Calculations on AgCu3OS (space group R3m) with GGA-PBE yield a bulk modulus of 51 GPa.

Calculations on NaCl-type aluminum arsenide (+1.5% (001) biaxial strain) with GFN1-xTB (tight binding) yield a volume of 17 Å³ per atom. In experiments on unstrained AlAs (F-43m), the volume is 22.67 Å³/atom (diffraction).

Calculations on ScTaO4 (scandium tantalate) (space group Cmmm) (-1.2% (001) biaxial strain) with GGA-PBE yield a lattice constant a of 6.639 Å, a lattice constant b of 6.857 Å, a lattice constant c of 3.159 Å, a density of 6.694 g/cm³, a mean distance to the nearest neighbour of 2.005 Å and a shortest distance from O to its first shell of neighbours of 1.959 Å.

With DFT-LDA, we obtain for MoN2V (space group P4/mmm) (pressurized to 6 GPa) a volume of 9 Å³ per atom.

With LAK, we obtain for AlN2Y (space group P4/mmm) a hole mass (harmonic mean over directions) of 0.300 m_e.

With GGA-PBEsol, we obtain for CaIn2Te4 (space group I-4) an energy of formation of -0.6 eV per atom.

With rev-vdW-DF2, we obtain for MoTaTe4 (space group P-6m2) (-2.4% (0001) biaxial strain) a strain normal to the (0001) plane of 1.438 %.

With PBE+D3(BJ), we obtain for Se3Te3Ti2V (space group P3m1) a volume of 22 Å³ per atom.

Calculations on a sheet of In2TeSe (-2% uniaxial strain in its plane, at right angles to a shortest lattice vector) with DFT-LDA (remark: doubtful) yield an ionization potential of 5.3 eV.

With GGA-PBEsol, we obtain for Ge9Si7 (space group Pm) (under biaxial strain of +2.4% in the (100) plane, other dimensions fixed) a mean in-plane stress, positive in tension of 4.284 GPa.

Calculations on a sheet of Hf4SSe7 with r²SCAN yield an electron affinity of 5.0 eV.

Calculations on AlSn3V12 (space group Pmmm) (pressurized to 5 GPa) with r²SCAN+rVV10 (remark: doubtful) yield a density of states within about 0.4 eV of the Fermi level of 1.129 states/eV per atom.

With PBE+D3(BJ), we obtain for PtS4Zr (space group P2/m) (under biaxial strain of -3% in the (100) plane, other dimensions fixed) a theoretical smallest direct gap of 0.621 eV.

With GW (G0W0@PBEsol), we obtain for SnSe2 (tin diselenide) (space group Ibam) a theoretical smallest direct gap of 2.523 eV. In the lab, SnSe2 (P-3m1) shows a smallest direct gap of 1.62 eV (optical measurement).

With DFT-LDA, we obtain for GaIn2P3 (space group Cm) (-0.5% (001) biaxial strain) a hole mass (harmonic mean over directions) of 0.156 m_e, an energy relative to the unstrained cell of 0.621 meV/atom and a mean in-plane stress, positive in tension of -0.811 GPa.

Calculations on 15R-silicon carbide with r²SCAN+D3(BJ) yield an energy of formation of -0.4 eV per atom. In the lab, it shows a formation enthalpy of -65.6 kJ/mol (15R, 298 K).

Calculations on AgCrSe2 (space group R3m) with GGA-PBE yield a volume of 21 Å³ per atom. Experimentally, it has a volume of 20.66 Å³/atom (4 K, diffraction).

With GGA-PBEsol, we obtain for Co3RuSi8 (space group C2/m) (pressurized to 6 GPa) a volume of 13 Å³ per atom.

Calculations on AlGaO6Sc2 (space group P-6m2) (-1.2% (11-20) biaxial strain) with GGA-PBEsol yield a volume of 11 Å³ per atom.

With GGA-PBE, we obtain for CaF2 (calcium fluoride) (space group Fm-3m) (-0.5% (111) biaxial strain) a volume of 14 Å³ per atom. As measured, unstrained CaF2 (Fm-3m) has a volume of 13.59 Å³/atom (diffraction).

Calculations on CdO2Zn (space group R3m) (+0.5% (11-20) biaxial strain) with SevenNet-l3i5+D3(BJ) (machine-learned potential) yield a lowest optical phonon at the zone centre (negative if imaginary) of 60.82 cm⁻¹.

Calculations on CaCr2O5Sr (space group Pmmm) with PET-OMat-S (machine-learned potential) (remark: not the ground state) yield a lowest optical phonon at the zone centre (negative if imaginary) of -121.5 cm⁻¹.

Calculations on Ag3Au3Sn2 (space group Pm) ([001], [010] shear strain component = +1.5%) with PET-OMat-S (machine-learned potential) yield an energy relative to the unstrained cell of 0.044 meV/atom and a shear stress of 0.048 GPa.

With GGA-PBE, we obtain for Y2NiMnO6 (space group P-6m2) a largest spin moment on one atom of 3.488 μB. Measurements on Y2NiMnO6 (P21/c) find an ordered moment of 3.12 μB (for Mn, 10 K, neutron powder diffraction).